1. molybdomenite (PbSeO₃): r2SCAN cell volume per atom 16.0 Å^3/atom; vs observed: volume = 16.00 Å³/atom (diffraction)
2. ScNi₄H₄ (space group I4/m, no. 87): r2SCAN cell volume per atom 7.7 Å^3/atom
3. CaNiCu₃Al (space group Amm2, no. 38): r2SCAN cell volume per atom 15.0 Å^3/atom
4. spinel Cd₂SiO₄: r2SCAN cell volume per atom 11.7 Å^3/atom